DFT results

When BaF2 (Fm-3m) is measured, the band gap is 10.5 eV. When cubic barium difluoride is calculated with r2SCAN+D3(BJ), the calculated maximum bandgap in the neighbourhood of the Fermi energy is 7.397 eV and the calculated occupied-unoccupied gap is 7.397 eV.
We ran optB88-vdW on a 2D sheet of IrAsI (space group P3m1, No. 156) (2-layer stack) and found that its cleavage energy Ecl is 0.58 J/m^2.
We ran PET-OMAD-S (machine-learned potential) on defect chalcopyrite cadmium selenogallate and found that its ΔEf is -0.59 eV atom⁻¹.
When CaSn (space group Cmcm, No. 63) is calculated with DFT-LDA (remark: doubtful), the average Fermi velocity is 3.941 10⁵ m/s.
We ran SevenNet-0 (machine-learned potential) on Zn4TeSe3 (space group P-43m) and found that its V/N is 25.1 Å³/atom.
We ran SCAN on trichromium silicide (Cr₃Si) (space group Pm3̄n, No. 223) and found that its D(E) averaged from about 0.4 eV below to about 0.4 eV above EF is 0.635 states/eV per atom.
When Sn₂ZrTiS₈ (space group P2/m, No. 10) is calculated with PBE+D3(BJ), the V/N is 21.3 Å³/atom.
We ran r2SCAN meta-GGA on ScGa₂Al₃N₆(010) surface (space group C2/m, No. 12) (13.4 Å thin film) and found that its electron affinity χ is 4.25 eV.
We ran PBE+D3 on Hg2ZnTe3 (space group Imm2) and found that its bulk elastic modulus is 44 GPa.
We ran PET-OMAD-S (machine-learned potential) on a neutral N vacancy (site 2 of 3) in W4MoN5 (space group P-6m2) (40-atom cell, from the pure elements) and found that its defect formation enthalpy ΔHf is 0.52 eV.
We ran DFT (PBEsol) on Ba₄Si₅Ge₃ (space group C2, No. 5) and found that its D(E) averaged from about 0.4 eV below to about 0.4 eV above EF is 0.337 states/eV per atom and its ΔE_mix vs. I41/amd BaGe₂ and I41/amd BaSi₂ is 6.380 meV atom⁻¹.
When WMoN2 (space group Pmm2) is calculated with DFT (PBE), the bulk elastic modulus is 355 GPa.
When neutral Coᵢ in face-centered cubic cobalt metal (calculated in a cell of 27 atoms) is calculated with r2SCAN meta-GGA, the largest host-atom relaxation distance is 0.955 Å.
We ran HSE06@PBE on the (101̄1) facet of hexagonal diamond (carbon) (H-capped slab of thickness 16.4 Å) and found that its ionization potential is 3.49 eV.
When Pb substituting for Sc (site 1 of 2) in Sc2GaAlO6 (space group R3) (1 in 8) is calculated with DFT (PBEsol), the cell spin magnetic moment is 0.998 μ_B and the maximum spin magnetic moment on a single atom is 0.240 μ_B.
When Pb_{Ge} in GeSi₃C₃Sn (space group P3m1, No. 156) (sublattice concentration 1/4) is calculated with DFT (PBE), the D(E) averaged from about 0.4 eV below to about 0.4 eV above EF is 0.183 states/eV per atom.